HSE06 hybrid DFT run on Sn2CuAuPd4 (#47), under biaxial strain of -4.5% in the (001) plane finished: cell volume per atom = 15.7 Å3/atom
PBEsol+U run on Os2SrO6 (#193) finished: cell volume per atom = 13.9 Å3/atom
GGA-PBEsol run on IrGe4 (P3121) finished: cell volume per atom = 17.3 Å3/atom
GGA-PBEsol run on FePdSrSb2 (#22) finished: cell volume per atom = 22.5 Å3/atom
r2SCAN meta-GGA run on CsCl-type TiCu finished: cell volume per atom = 14.4 Å3/atom [experiment: TiCu (P4/mmm): volume 14.08 Å³/atom (diffraction)]
GGA-PBEsol run on Hg4P6N12S (#217) finished: cell volume per atom = 13.5 Å3/atom
r2SCAN meta-GGA run on TaTiO4 (#88), under an applied pressure of 20 GPa finished: cell volume per atom = 9.5 Å3/atom
B1WC run on Al2CaTe4 (#97) finished: cell volume per atom = 30.4 Å3/atom
PET-MAD-S 1.6+D3(BJ) (machine-learned potential) run on SnZrBa2O6 (#123) finished: cell volume per atom = 14.4 Å3/atom
MACE-MPA-0+D3(BJ) (machine-learned potential) run on COSe (#160) finished: cell volume per atom = 25.3 Å3/atom
MACE-MPA-0 (machine-learned potential) run on Sn3La6O2 (#139) finished: cell volume per atom = 29.3 Å3/atom
r2SCAN meta-GGA run on Zn5Pd4Rh (#123), [001] axis strained uniaxially by +1% finished: cell volume per atom = 13.9 Å3/atom
r2SCAN meta-GGA run on antiferrodistortive strontium titanate, under biaxial strain of -0.75% in the (110) plane finished: cell volume per atom = 11.9 Å3/atom [experiment: unstrained SrTiO3 (I4/mcm): volume 11.84 Å³/atom (diffraction)]
GGA-PBEsol run on NiPtCoFe (#47) finished: cell volume per atom = 11.9 Å3/atom
r2SCAN meta-GGA run on zircon-type bismuth vanadate, under biaxial strain of +1.6% in the (100) plane finished: cell volume per atom = 14.7 Å3/atom [experiment: unstrained BiVO4 (I41/amd): volume 14.63 Å³/atom (diffraction)]
r2SCAN meta-GGA run on SrB2S4 (#148) finished: cell volume per atom = 22.6 Å3/atom [experiment: volume 21.93 Å³/atom (diffraction)]
GGA-PBEsol run on CoCu6Al (P4/mmm) finished: cell volume per atom = 11.5 Å3/atom
vdW-DF3-opt2 run on CuAu I, [110] axis strained uniaxially by -0.8% finished: cell volume per atom = 14.5 Å3/atom [experiment: unstrained CuAu (P4/mmm): volume 14.39 Å³/atom (diffraction)]
GGA-PBEsol run on MgO (R3m) finished: cell volume per atom = 11.9 Å3/atom [experiment: MgO (Fm-3m): volume 9.34 Å³/atom (300 K, diffraction)]
DFT-LDA run on ScGe2SbTe5 (P3m1) finished: cell volume per atom = 28.1 Å3/atom
PET-OMat-S (machine-learned potential) run on K2AuLiTe2 (C2/m) finished: cell volume per atom = 38.6 Å3/atom
HSE06 hybrid DFT run on FeNaCs2Br6 (#225) (remark: not the ground state) finished: cell volume per atom = 33.5 Å3/atom
rVV10 run on C8H8Br4 (#14), under an applied pressure of 1.5 GPa finished: cell volume per atom = 12.0 Å3/atom [experiment: C8H8Br4 (P21/c) at ambient pressure: volume 13.40 Å³/atom (173 K, diffraction)]
MACE-MPA-0 (machine-learned potential) run on CuZnMg5Ca (#15) finished: cell volume per atom = 22.6 Å3/atom
r2SCAN+D3(BJ) run on Ga2Mg2S5 (#164), under biaxial strain of -2% in the (0001) plane finished: cell volume per atom = 19.1 Å3/atom
optB88-vdW run on KLiSn4Cl10 (I422) finished: cell volume per atom = 27.0 Å3/atom
PET-MAD-S 1.6+D3(BJ) (machine-learned potential) run on cinnabar CdTe (P3121) finished: cell volume per atom = 30.7 Å3/atom [experiment: CdTe (F-43m): volume 34.01 Å³/atom (diffraction)]
GGA-PBEsol run on Pt2NiAgCo8 (P2/m), +1% uniaxial strain along [010] finished: cell volume per atom = 11.9 Å3/atom
GGA-PBEsol run on MoNb6 (#12) finished: cell volume per atom = 17.1 Å3/atom
BLYP+D3 run on AgLuS2 (#109), under an applied pressure of 6 GPa (remark: doubtful) finished: cell volume per atom = 19.5 Å3/atom
GGA-PBEsol run on Ga4Mn3 (#71) finished: cell volume per atom = 13.6 Å3/atom
PET-OMat-S (machine-learned potential) run on GaCoRhTi (#216) finished: cell volume per atom = 13.5 Å3/atom